Calculated properties

crystal	space group	functional	maximum fraction of atoms other than O and H dissolved or released as gas at pH 14 between 0.6 and 1.5 V [%]	volume of oxygen-bearing solid products relative to the original volume at the maximum Pourbaix decomposition energy (pH 14, 0.6 to 1.5 V)	maximum Pourbaix decomposition energy at pH 14 from 0.6 to 1.5 V [eV atom⁻¹]
Ni2FeTaO6	R3	a Pourbaix diagram (r²SCAN+U, with tabulated energies of ions and oxides)	25	1.2	0.09